In3Ga2As5 (R3m) (+1.6% biaxial strain in the (11-20) plane) was studied in HSE06, where its calculated electronic band gap equals 0.2 eV. Within GGA-PBEsol, an atomically thin sheet of Hf4SnSe10 is found to have a calculated electronic band gap of 0.2 eV. rock-salt RbI (Fm-3m) (at 1.5 GPa) was studied in RPBE, where its mean atomic volume equals 50 Å³/atom. Experiment gives RbI (Fm-3m) at ambient pressure a volume of 49.21 Å³/atom (diffraction). Within MACE-MPA-0 (machine-learned potential), GdNbO4 (Cmmm) is found to have an E_f of -3.1 eV/atom. W2Ir3Co3 (Amm2) was studied in LDA, where its calculated electronic band gap equals 0.0 eV. Within revPBE, CoFe3B4 (Pm) is found to have a density of states N(E) averaged over approximately E_F ± 0.2 eV of 0.683 states/eV per atom, a spin polarization around the Fermi energy of -70.76 % and a largest on-site spin moment of 1.311 μB. Mn2CoNi (Pmmm) was studied in GGA-PBE, where its density of states N(E) averaged over approximately E_F ± 0.4 eV equals 1.284 states/eV per atom and its largest on-site spin moment equals 2.460 μB. Hf2TiWSi8 (C222) (+1.12% shear strain between [001] and [100]) was studied in r²SCAN, where its density of states N(E) averaged over approximately E_F ± 0.4 eV equals 0.285 states/eV per atom. InB5N6 (Cm) was studied in LDA, where its conduction-band effective mass equals 0.69 mₑ. Na3SbS4 (I-43m) (at 0.5 GPa) was studied in r²SCAN, where its mean atomic volume equals 23 Å³/atom. In experiments on Na3SbS4 (P-421c) at ambient pressure, the volume is 23.39 Å³/atom (diffraction). Within GGA-PBEsol, W (P63/mmc) is found to have a density of states N(E) averaged over approximately E_F ± 0.2 eV of 1.007 states/eV per atom. Within PBE0@PBE, AlBiO4 (P3_221) is found to have a calculated minimum vertical band gap of 3.617 eV. Within MACE-MPA-0 (machine-learned potential), Ta3Mo3Co7 (R3m) is found to have an E_f of -0.2 eV/atom. ScInO3 (R3c) (-1.2% biaxial strain in the (0001) plane) was studied in mBJ, where its calculated minimum vertical band gap equals 4.881 eV. HfRhGe (P-62m) was studied in r²SCAN, where its mean atomic volume equals 16 Å³/atom. ZrVP (Pnma) was studied in GGA-PBE, where its mean atomic volume equals 15 Å³/atom. Experimentally, ZrVP (Pnma) has a volume of 15.39 Å³/atom (diffraction). K2PbClF6 (Fm-3m) (at 2 GPa) was studied in r²SCAN, where its calculated electronic band gap equals 0.0 eV. YTi4Cu3O12 (Im-3) (+1.6% uniaxial strain along [111], other dimensions held) was studied in GGA-PBEsol, where its density of states N(E) averaged over approximately E_F ± 0.4 eV equals 0.345 states/eV per atom and its largest on-site spin moment equals 0.001 μB. Within LDA, an atomically thin sheet of C (remark: doubtful) is found to have a work function Φ of 4.5 eV. MgSiAs2 (Pna21) was studied in PET-OMAD-S (machine-learned potential) (remark: without LO-TO splitting), where its maximum zone-center phonon frequency (no LO-TO splitting) equals 400 cm^-1. Within r²SCAN, WMoN2 (Imm2) (+1% uniaxial strain along [100]) is found to have a longest center-to-vertex distance in the Mo coordination polyhedron of 2.217 Å and an average transverse strain of -0.226 %. Ca2BiTaO6 (P4/mmm) was studied in GGA-PBE, where its E_f equals -2.1 eV/atom. Within GGA-PBE, 1T-NiTe2 (-1% uniaxial strain along [0001]) is found to have a density of states N(E) averaged over approximately E_F ± 0.2 eV of 0.520 states/eV per atom and a ⟨v_F⟩ of 6.059 10⁵ m/s. Within LDA, Au2Ni3In2 (Cm) is found to have a mean atomic volume of 16 Å³/atom.